Computed values

- layered hexagonal (held flat) GaN with Ca on 12.5% of the cation sites and Zr on 12.5% of the cation sites, stress-free, one quasi-random Ga36Ca6Zr6N48 cell: DFT-PBEsol (remark: not checked against measurements) a-axis lattice constant 3.453 Å, c-axis lattice constant 4.687 Å
- NiMgGe in Pnma, No. 62: RPBE cell parameter a 6.565 Å, b 4.1354 Å, c lattice constant 7.0132 Å; vs experiment: a = 6.474, b = 4.072, c = 6.943 Å (293 K, diffraction, on the paper's own axes)